Calculated properties

DFT-LDA predicts that W2MoSi6 (C222) has a volume of 13.1 Å^3/atom.

HSE06 hybrid DFT gives TiSi<sub>3</sub>C<sub>4</sub> (No. 160) a calculated smallest direct gap of 2.339 eV.

GGA-PBEsol predicts that rocksalt tin(II) selenide (No. 225) (+2.4% [110] uniaxial strain) (remark: doubtful; without LO-TO splitting) has a highest Γ-point phonon frequency of 41 1/cm.

r2SCAN+rVV10 gives TlCuSe (No. 129) (remark: doubtful: the gap is so narrow that the bands may be crossed or inverted) a calculated band gap E<sub>g</sub> of 0.08 eV. When TlCuSe (P4/nmm) is measured, the band gap is 0.56 eV (polycrystal, doped, Arrhenius fit of Hall carrier density).

HSE06 hybrid DFT predicts that SiSbTe₃ (P2₁/m, #11) has a calculated band gap E<sub>g</sub> of 0.00 eV. In the lab, SiSbTe3 (R-3) shows a band gap of 0.6 eV (powder, optical absorption edge).

PET-MAD-S 1.6 (machine-learned potential) gives CsCu2F3 (Immm) (remark: doubtful: it relaxed to a cell whose proportions differ from the given one's by over 8%) a volume of 16.6 Å^3/atom.

r2SCAN meta-GGA gives MgYAgAu (No. 139) a DOS within ~0.4 eV of E<sub>F</sub> of 0.505 states/eV per atom, a frequency of the highest optical mode at Γ in the computed cell of 223.9 1/cm and a mixing energy relative to MgYAu<sub>2</sub> and MgYAg<sub>2</sub> in the P4/mmm structure of -10.82 meV/atom.

GFN1-xTB (tight binding) gives Ga<sub>4</sub>P<sub>3</sub>As (No. 156) ((11-20) biaxial strain, ε<sub>∥</sub> = +1%, ε<sub>⊥</sub> = 0) an elastic strain energy of 2.227 meV/atom and a mean biaxial stress (tension positive) of 1.530 GPa.

optB88-vdW gives CuCdAlS3 (Cm) (+1% biaxial strain in the (001) plane) an elastic strain energy of 1.134 meV/atom and a mean biaxial stress (tension positive) of 0.836 GPa.

HSE06 hybrid DFT gives Zn<sub>4</sub>Sn<sub>3</sub>GeN<sub>8</sub> (No. 1) (at 5 gigapascals) a volume of 12.5 Å^3/atom.

r2SCAN+D4+SOC gives Na<sub>3</sub>InP<sub>2</sub> (No. 72) a formation energy from the elements of -0.48 eV atom⁻¹.

r2SCAN meta-GGA gives HfPdGa (No. 187) (remark: doubtful) a mean Fermi velocity ⟨v<sub>F</sub>⟩ of 4.463 10⁵ m/s.

SCAN gives nitrate of potash (No. 160) an electron band mass of 2.60 m_0.

GGA-PBEsol predicts that Mn<sub>6</sub>SiGe<sub>2</sub> (No. 189) has a volume of 12.9 Å^3/atom.

revM06 gives In<sub>5</sub>As<sub>4</sub>Sb (No. 82) (shear strain of +2.4% between the [001] and [110] directions) (remark: doubtful: the step to a band edge, which was taken from another method's bands, may not hold here) a calculated band gap E<sub>g</sub> of 1.46 eV.

r2SCAN+rVV10 predicts that MnMoS4 (P2/m) has a net spin moment of 0.77 Bohr magnetons per atom.